Computed values

Compound	Space group	System	lab value	Theory	Result
ScCrC2	P63/mmc	(10-10) slab	-	r2SCAN	workfunction 3.18 eV
SbSiTe3	R-3	gap: HSE06, wavelength: 589, thickness: 500	band gap = 0.6 eV (powder, optical absorption edge)	HSE06 (with r2SCAN's spin-orbit coupling added)	theoretical electronic band gap E_g with SOC included 0.75 eV; theoretical offset of the smallest direct gap above the band gap in the presence of spin-orbit interaction 0.00 eV